{"compound": "GeSi5", "space_group": "P3m1, #156", "system": "at 4 GPa", "method": "LDA", "remark": "without LO-TO splitting", "highest optical phonon frequency at Γ [1/cm]": 531}
{"compound": "GeSi3", "space_group": "P3m1", "system": "-1.5% biaxial strain in the (0001) plane", "method": "GFN1-xTB (tight binding)", "remark": "without LO-TO splitting", "highest optical phonon frequency at Γ [1/cm]": 466, "measured": "Si0.75Ge0.25 (diamond-type random alloy, Fd-3m): highest zone-centre phonon 502 cm⁻¹ (film, 300 K, Raman scattering)"}
{"compound": "Si3Ge5", "space_group": "P-43m", "system": "+1% biaxial strain in the (001) plane", "method": "GFN1-xTB (tight binding)", "remark": "without LO-TO splitting", "highest optical phonon frequency at Γ [1/cm]": 321}
{"compound": "C (carbon)", "space_group": "Fmmm, #69", "system": "+3% shear strain between [010] and [001]", "method": "rVV10", "remark": "without LO-TO splitting", "highest optical phonon frequency at Γ [1/cm]": 1543, "measured": "C (Fmmm): highest zone-centre phonon 1584 cm⁻¹ (nanostructure, Raman)"}
{"compound": "WC-type niobium nitride", "system": "-1.2% biaxial strain in the (10-10) plane", "method": "PBE", "remark": "without LO-TO splitting", "highest optical phonon frequency at Γ [1/cm]": 548}
{"compound": "FeSi-type cobalt monosilicide", "system": "+1% biaxial strain in the (001) plane", "method": "PBE", "remark": "without LO-TO splitting", "highest optical phonon frequency at Γ [1/cm]": 419, "measured": "unstrained CoSi (B20 cubic, P213): highest zone-centre phonon 423.4 cm⁻¹ (single crystal, 40 K, inelastic neutron scattering)"}
{"compound": "Sn2VMoS8", "space_group": "C2/m, #12", "method": "MACE-MPA-0 (machine-learned potential)", "remark": "without LO-TO splitting", "highest optical phonon frequency at Γ [1/cm]": 307}
{"compound": "Sb2Al2P3As", "space_group": "Amm2", "method": "PET-OMat-S (machine-learned potential)", "remark": "without LO-TO splitting", "highest optical phonon frequency at Γ [1/cm]": 430}
{"compound": "IrCo2Ni", "space_group": "P3m1", "method": "PET-OMat-S (machine-learned potential)", "remark": "without LO-TO splitting", "highest optical phonon frequency at Γ [1/cm]": 288}
{"compound": "SnGeSi2O8", "space_group": "P3m1, #156", "method": "rigid-ion Morse (force field)", "remark": "without LO-TO splitting", "highest optical phonon frequency at Γ [1/cm]": 1095}
{"compound": "VSi", "space_group": "Cmmm, #65", "method": "PBEsol", "remark": "without LO-TO splitting", "highest optical phonon frequency at Γ [1/cm]": 429}
{"compound": "ZnMgO2", "space_group": "R3m, #160", "system": "+1% biaxial strain in the (0001) plane", "method": "PBE", "remark": "without LO-TO splitting", "highest optical phonon frequency at Γ [1/cm]": 521}
{"compound": "CdTl2GeTe4", "space_group": "I-42m, #121", "system": "-1% uniaxial strain along [001]", "method": "PBEsol", "remark": "without LO-TO splitting", "highest optical phonon frequency at Γ [1/cm]": 213}
{"compound": "CdZnTe2", "space_group": "P3m1", "method": "BLYP", "remark": "without LO-TO splitting", "highest optical phonon frequency at Γ [1/cm]": 150}
{"compound": "TaTe2 (tantalum ditelluride)", "system": "atomically thin sheet, +4.5% biaxial strain in its plane", "method": "CHGNet 0.3.0 (machine-learned potential)", "remark": "without LO-TO splitting", "highest optical phonon frequency at Γ [1/cm]": 182}
{"compound": "h-barium titanate", "system": "-2% uniaxial strain along [1-100]", "method": "rigid-ion Morse (force field)", "remark": "without LO-TO splitting", "highest optical phonon frequency at Γ [1/cm]": 831, "measured": "unstrained BaTiO3 (P4mm): highest zone-centre phonon 515 cm⁻¹ (single crystal, Raman)"}
{"compound": "ScBN2", "space_group": "P4/mmm", "method": "LDA", "remark": "without LO-TO splitting", "highest optical phonon frequency at Γ [1/cm]": 743}
{"compound": "alpha-quartz silica", "space_group": "P3221, #154", "system": "-1% biaxial strain in the (0001) plane", "method": "revPBE", "remark": "without LO-TO splitting", "highest optical phonon frequency at Γ [1/cm]": 1100, "measured": "unstrained SiO2 (P3221): highest zone-centre phonon 1157 cm⁻¹ (1.5 K, infrared reflectivity fit)"}
{"compound": "hexagonal-diamond Ge", "space_group": "P63/mmc", "system": "-1.5% uniaxial strain along [11-20]", "method": "PBE", "remark": "without LO-TO splitting", "highest optical phonon frequency at Γ [1/cm]": 286, "measured": "unstrained Ge (4-layer polytype, P63/mmc): highest zone-centre phonon 299 cm⁻¹ (powder, Raman)"}
{"compound": "cubic CsO4Cl", "system": "+3.6% biaxial strain in the (111) plane", "method": "RPBE", "remark": "without LO-TO splitting", "highest optical phonon frequency at Γ [1/cm]": 1033}
{"compound": "AlInO3", "space_group": "R3c, #161", "method": "PBEsol", "remark": "without LO-TO splitting", "highest optical phonon frequency at Γ [1/cm]": 668}
{"compound": "Ga3InSb4", "space_group": "Amm2, #38", "method": "SevenNet-0 (machine-learned potential)", "remark": "without LO-TO splitting", "highest optical phonon frequency at Γ [1/cm]": 177}
{"compound": "TiZr2HfO8", "space_group": "C222, #21", "system": "-1.6% uniaxial strain along [001]", "method": "r2SCAN", "remark": "without LO-TO splitting", "highest optical phonon frequency at Γ [1/cm]": 826}
{"compound": "GeSSe", "space_group": "P3m1, #156", "method": "PBE+D3(BJ)", "remark": "without LO-TO splitting", "highest optical phonon frequency at Γ [1/cm]": 353}